BaSrLa4Mg2O10 (space group I422) was studied in GGA-PBEsol (remark: without LO-TO splitting), where its highest zone-center phonon equals 633 cm⁻¹. Within r²SCAN, AgAl3 (space group Pmmm) (constrained to the NiAl3 lattice) (remark: without LO-TO splitting) is found to have a highest zone-center phonon of 431 cm⁻¹. Within PET-OMAD-S (machine-learned potential), HfZrSnC (space group P-6m2) (remark: without LO-TO splitting) is found to have a highest zone-center phonon of 584 cm⁻¹. Within HSE, ordered Mn2In0.5Al0.5 (space group Cmmm) (remark: doubtful: it relaxed to a cell whose proportions differ from the given one's by over 8%; without LO-TO splitting) is found to have a highest zone-center phonon of 364 cm⁻¹. Within PET-OMat-S (machine-learned potential), BaMgSb (space group I4/mmm) (remark: without LO-TO splitting) is found to have a highest zone-center phonon of 200 cm⁻¹. Ba3CoN2O (space group P4/mmm) was studied in r²SCAN (remark: without LO-TO splitting), where its highest zone-center phonon equals 719 cm⁻¹. Within r²SCAN, MgCu4Sn (space group F-43m) (biaxially strained by -2% in the (001) plane) (remark: without LO-TO splitting) is found to have a highest zone-center phonon of 328 cm⁻¹. B3 MgTe (biaxially strained by -0.8% in the (001) plane) was studied in r²SCAN (remark: without LO-TO splitting), where its highest zone-center phonon equals 243 cm⁻¹. Experiment gives unstrained MgTe (phase not stated) a zone-centre TO phonon of 235 cm⁻¹ (300 K, Raman spectroscopy). Within GGA-PBEsol, Y2O3 (space group Pbcn) (pressurized to 5 GPa) (remark: without LO-TO splitting) is found to have a highest zone-center phonon of 587 cm⁻¹. As measured, Y2O3 (Ia-3) at ambient pressure has a highest zone-centre phonon of 592 cm⁻¹ (powder, Raman). GeAsSe (space group Pnna) (biaxially strained by -1.5% in the (001) plane) was studied in PET-MAD-S 1.6+D3(BJ) (machine-learned potential) (remark: without LO-TO splitting), where its highest zone-center phonon equals 320 cm⁻¹. wurtzite GaN (space group P6_3mc) (+3% biaxial strain parallel to (10-10), zero out-of-plane strain) was studied in GGA-PBEsol (remark: without LO-TO splitting), where its highest zone-center phonon equals 621 cm⁻¹. When unstrained GaN (P63mc) is measured, the highest zone-centre phonon is 692 cm⁻¹ (300 K, inelastic x-ray scattering). In2BiSbS4 (space group P2/m) was studied in DFT-LDA (remark: without LO-TO splitting), where its highest zone-center phonon equals 214 cm⁻¹.